First-principles data

We ran PBE on a neutral O vacancy defect (site 2 of 4) in ordered Ge0.75Si0.25O2 (P2, no. 3) (24-atom host supercell) and found that its mean radial shift ⟨Δr⟩ of the defect's first neighbours (negative if inward) is -0.064 angstrom and its maximum host-atom displacement is 0.319 angstrom. We ran r2SCAN0 on a Sb atom occupying a Te lattice site in ordered MgS0.75Te0.25 (P3m1, no. 156) (1 out of 4) (remark: doubtful) and found that its theoretical max. energy gap near E_F is 1.490 eV, its M_tot per cell is 0.000 μB and its highest spin magnetic moment among all atomic sites is 0.000 μB. When a neutral K vacancy defect in KBe2BO3F2 (R32, no. 155) (36-atom host supercell) is calculated with r2SCAN, the M_tot per cell is 1 μB and the highest spin magnetic moment among all atomic sites is 0.101 μB. When SnBiSbTe4 (R3m) is calculated with r2SCAN, the directional harmonic mean hole mass ⟨1/m_h*⟩⁻¹ is 0.071 m0. We ran AM05 on a neutral Cd vacancy defect in hawleyite (cadmium sulfide) (in the sulfur-rich limit, using a cell of 32 atoms) and found that its formation energy E_f is 2.73 eV. When a neutral Zn-on-Mg antisite in MgZn3S2Se2 (P3m1, no. 156) (32-atom host supercell) is calculated with r2SCAN, the mean radial shift ⟨Δr⟩ of the defect's first neighbours (negative if inward) is -0.072 angstrom and the maximum host-atom displacement is 0.078 angstrom. We ran optB86b-vdW on a neutral Co-on-Al antisite (next to 8 Al and 6 Co) in intermetallic Co7Al9 (Pm-3m, no. 221) (32-atom host supercell) and found that its density of states N(E) averaged over approximately E_F ± 0.4 eV is 0.514 states/eV per atom, its spin polarization near the Fermi level is 3.28 %, its M_tot per cell is 0.562 μB and its highest spin magnetic moment among all atomic sites is 0.061 μB. We ran PBEsol on a (0001) film of GaP (about 13 Å thick, with In for the outermost Ga) and found that its work function Φ is 4.89 eV. We ran PBEsol on NaLi2N3O6 (Imm2, no. 44) and found that its electron effective mass m* is 4.12 m0. When a (010)-oriented orthorhombic iron ditelluride surface (6.1 Å thick film) is calculated with LDA (remark: doubtful), the surface energy is 1.17 J m⁻². When the (110) surface of Fe2PtPd (Pmmm) (6.5 Å film) is calculated with PBEsol, the work function Φ is 5.02 eV. When a (001)-oriented β-manganese dioxide surface (7.1 Å thick film) is calculated with PBEsol (remark: not the ground state), the surface energy is 2.00 J m⁻². We ran PBEsol on a (11-20)-oriented intermetallic Ag2GaSn surface (P-6m2, no. 187) (4.8 Å thick film) and found that its work function Φ is 4.29 eV. When the (11-20) surface of wurtzite AlSb (P63mc) (13.0 Å film) is calculated with LDA (remark: doubtful: it includes the strain energy of another functional's geometry), the surface energy is 0.64 J m⁻². We ran PBEsol on a neutral O vacancy defect (site 3 of 3) in silica (Ima2, no. 46) (in the oxygen-rich limit, using a cell of 36 atoms) and found that its formation energy E_f is 5.35 eV. We ran PBEsol on the (010) facet of calcium manganese oxide (Ca3MnO4) (C2/m, no. 12) (8.3 Å thick film) and found that its CBM depth below vacuum is 1.83 eV. We ran PBEsol on a neutral Si vacancy defect (site 2 of 2) in GeSi2N4 (Cc, no. 9) (28-atom supercell, referenced to the pure elements) and found that its formation energy E_f is 10.45 eV. We ran RPBE+D3 on ordered SnS0.5Se1.5 (P-3m1, no. 164) and found that its theoretical E_g^dir is 0.877 eV. We ran HSE06@PBE on a (100)-oriented ordered PbS0.5Se0.5 surface (P4/nmm, no. 129) (8.6 Å thick film) and found that its CBM depth below vacuum is 3.24 eV. When the (11-20) facet of cesium platinum carbide (Cs2PtC2) (P-3m1, no. 164) (5.8 Å thick film) is calculated with HSE06@PBE, the theoretical VBM–CBM gap is 1.23 eV. When the (001) facet of scandium gallium oxide (ScGaO3) (Pnma, no. 62) (7.5 Å thick film) is calculated with LDA, the CBM depth below vacuum is 4.15 eV. We ran PBEsol on lead cadmium telluride (PbCdTe2) (R-3m, no. 166) and found that its formation enthalpy is -0.30 eV per atom. When sodium lithium aluminum oxide (Na3LiAl4O8) (C2, no. 5) is calculated with PBEsol, the theoretical max. energy gap near E_F is 3.820 eV and the theoretical energy gap between occupied and unoccupied states is 3.820 eV. We ran PBEsol on a (100)-oriented PdSeS surface (Pca21, no. 29) (5.7 Å thick film) and found that its average nearest-neighbour interatomic distance is 2.251 angstrom, its film thickness measured between the outermost atomic centers is 4.098 angstrom and its smallest interatomic separation is 2.183 angstrom. We ran PBE on a Ta atom occupying a Hf lattice site in ordered Hf0.25Zr0.75O2 (P-4m2, no. 115) (1 out of 4) (remark: doubtful: the moment doesn't fit the electron count, so bands are partly filled on this k-mesh) and found that its M_tot per cell is 0.881 μB and its highest spin magnetic moment among all atomic sites is 0.295 μB. We ran LDA on the (001) facet of cobalt nickel silicide (Co2NiSi6) (Immm, no. 71) (5.6 Å thick film) and found that its average nearest-neighbour interatomic distance is 2.268 angstrom, its film thickness measured between the outermost atomic centers is 3.736 angstrom and its smallest interatomic separation is 2.245 angstrom. When the (110) surface of NaBi (P4/mmm) (12.0 Å film) is calculated with r2SCAN+rVV10 (remark: doubtful: it includes the strain energy of another functional's geometry), the surface energy is 0.43 J m⁻². We ran LDA on Sn4Pt4S8Te3Se5 (Cm) and found that its theoretical VBM–CBM gap is 0.00 eV. Experiment gives SnSe2 (P-3m1) a volume of 25.74 Å³/atom (diffraction). We ran r2SCAN on tin diselenide (Fd-3m, no. 227) and found that its average volume per atom is 27.2 Å³ per atom. When a (110)-oriented L21 Ni2MnIn surface (6.3 Å thick film) is calculated with MACE-MPA-0 (machine-learned potential), the surface energy is 1.26 J m⁻². We ran PBEsol on tantalum tungsten carbide (TaW3C4) (Pm-3m, no. 221) and found that its bulk modulus is 380 GPa. We ran PBE+D3(BJ) on a two-dimensional (2D) nanosheet of ordered In0.5Ga0.5Se (P3m1, no. 156) (4-layer stack) (remark: doubtful) and found that its CBM depth below vacuum is 4.98 eV.